Computed values

| crystal | symmetry | system | method | remark | result | lab value |
|---|---|---|---|---|---|---|
| In3 Te4 | R$\bar{3}$m | (0001) biaxial strain, ε = +1% | LDA (VWN) | - | calculated bandgap 0.00 eV | - |
| Al2 Bi1 La1 O6 | R3 | - | LDA (VWN) | - | calculated E$_{g}$ (direct) 3.428 eV | - |
| Mo1 Nb1 Ti1 Zn1 | P4mm | ε_[001] = -3%, uniaxial | HSE06 | - | density of states N(E) averaged over approximately E$_{F}$ ± 0.2 eV 0.605 states/eV per atom; mean Fermi speed 3.663 10⁵ m/s; E$_{strain}$ 7.693 meV per atom; applied uniaxial stress (σ > 0 for tension) -5.556 GPa | - |
| GeSi5 | Cmc21 | - | PET-OMAD-S (machine-learned potential) | - | polycrystalline shear modulus in the Voigt-Reuss-Hill approximation 42.15 GPa; Young's modulus (Voigt–Reuss–Hill average) 106.4 GPa; Hill-averaged Poisson ratio 0.262; Vickers hardness (empirical model) 6.365 GPa; aggregate compressional wave velocity V$_{P}$ 6.974 km/s; isotropic aggregate V$_{S}$ 3.959 km/s | - |
| At6 F3 La2 Y1 | Cm | - | rVV10 | - | calculated bandgap 1.90 eV | - |
| wurtzite magnesium telluride | - | ε_[11$\bar{2}$0] = -3%, uniaxial | HSE06 | without LO-TO splitting | ω$_{max}$(Γ) 269 cm⁻¹ | - |
| In2 P2 Sr1 | R$\bar{3}$m | - | PBEsol | doubtful: the gap is so narrow that the bands may be inverted | hole effective mass (harmonic mean over directions) 0.069 m_e | - |
| ScPtCoIn | F-43m | - | PET-OMat-S (machine-learned potential) | - | aggregate compressional wave velocity V$_{P}$ 4.263 km/s; isotropic aggregate V$_{S}$ 2.013 km/s; θ$_{D}$^el 263.8 K | - |
| ordered Ga$_{0.2}$Al$_{0.8}$As$_{0.8}$P$_{0.2}$ | I$\bar{4}$m2 | - | r2SCAN | - | hole effective mass (harmonic mean over directions) 0.286 m_e | - |
| ordered Mg$_{0.25}$Hg$_{0.75}$S$_{0.5}$Te$_{0.5}$ | Amm2 | at the lattice parameters of CdHg$_{3}$S$_{2}$Te$_{2}$ | HSE06 | - | calculated bandgap 0.49 eV | - |
| rhombohedral barium bismuth oxide | - | (11$\bar{2}$0) biaxial strain, ε = +0.75% | r2SCAN | doubtful: two programs disagree under PBEsol | minimum first-shell coordination distance d$_{min}$ of Ba 2.710 angstrom; d$_{max}$ from Ba to its first coordination shell 2.824 angstrom | - |
| indium monobismuthide | P4/nmm | (001) biaxial strain, ε = +2.4% | rev-vdW-DF2 | - | lowest zone-center optical phonon frequency (negative if imaginary) 37.11 cm⁻¹ | - |
| CaHfGa | P4/nmm | - | HSE12s+SOC | - | density of states N(E) averaged over approximately E$_{F}$ ± 0.2 eV 0.415 states/eV per atom | - |
| Pt3 Y2 Zn1 | R$\bar{3}$m | at the lattice parameters of Y$_{2}$ZnNi$_{3}$ | HISS | - | lowest zone-center optical phonon frequency (negative if imaginary) 67.29 cm⁻¹ | - |
| F6 Ga1 Y1 | R$\bar{3}$ | - | LDA | - | conduction-band effective mass 0.57 m_e | - |
| Mo1 N4 Ti1 Zr2 | P3m1 | - | PBEsol | - | isotropic aggregate V$_{S}$ 4.413 km/s; θ$_{D}$^el 659.9 K | - |
| CuGeBi | P3m1 | - | HSE06 | - | atomic volume 21.7 Å^3/atom | - |
| Ni1 O2 Pd1 | R$\bar{3}$m | (0001) biaxial strain, ε = -0.5% | r2SCAN+SOC | - | atomic volume 10.5 Å^3/atom | - |
| Ga2Te2Se | Cm | - | rVV10 | - | formation energy -0.26 eV atom⁻¹ | - |
| Ba2CdB2O6 | C2/m | +2% uniaxial strain along [010] | PBEsol | without LO-TO splitting | ω$_{max}$(Γ) 1215 cm⁻¹ | - |
| CaScLi2Ga2 | P-3m1 | +4.5% biaxial strain in the (0001) plane | BEEF-vdW | - | density of states N(E) averaged over approximately E$_{F}$ ± 0.2 eV 0.678 states/eV per atom; E$_{strain}$ 24.95 meV per atom; average in-plane stress (tensile positive) 3.925 GPa | - |
| Cs4Na2Li2TeSe3 | Fmm2 | at 6 GPa | B3LYP | without LO-TO splitting | ω$_{max}$(Γ) 333 cm⁻¹ | - |
| Zr2PdAu | P4/mmm | - | r2SCAN | - | atomic volume 18.9 Å^3/atom | - |
| RuAl2 | Fddd | -0.75% uniaxial strain along [010] | HISS | - | calculated E$_{g}$ (direct) 1.918 eV; E$_{strain}$ 0.837 meV per atom; applied uniaxial stress (σ > 0 for tension) -2.679 GPa | - |
| Cd3 Se2 Te1 | P3m1 | - | Stillinger-Weber (force field) | - | atomic volume 29.7 Å^3/atom | - |
| fluorite-type SrCl2 | Fm-3m | - | evGW0@r2SCAN | - | calculated bandgap 8.01 eV | band gap 7.5 eV (Cl K and L2) |
| Si2GeSn | P3m1 | -3% biaxial strain in the (10-10) plane | PET-OMat-S (machine-learned potential) | - | E$_{strain}$ 19.06 meV per atom; average in-plane stress (tensile positive) -4.175 GPa | - |
| indium orthovanadate | Cmcm | (100) biaxial strain, ε = +1.5% | LDA | - | E$_{strain}$ 2.011 meV per atom; average in-plane stress (tensile positive) 1.618 GPa | - |
| Br1 F1 O1 Sn2 | Cmme | under +3.6% shear between [010] and [001] | PBEsol | - | E$_{strain}$ 1.208 meV per atom; τ$_{shear}$ 0.582 GPa | - |
| BaRuSb | P4/nmm | - | mBEEF | - | formation energy -0.58 eV atom⁻¹ | - |
| Al1 In1 Ti1 Y1 | P4mm | at the lattice parameters of YScInAl | r2SCAN | doubtful | largest local magnetic moment (spin contribution) 1.230 μB | - |
| palladium(IV) oxide | Pa$\bar{3}$ | - | LDA | - | density of states N(E) averaged over approximately E$_{F}$ ± 0.4 eV 0.684 states/eV per atom | - |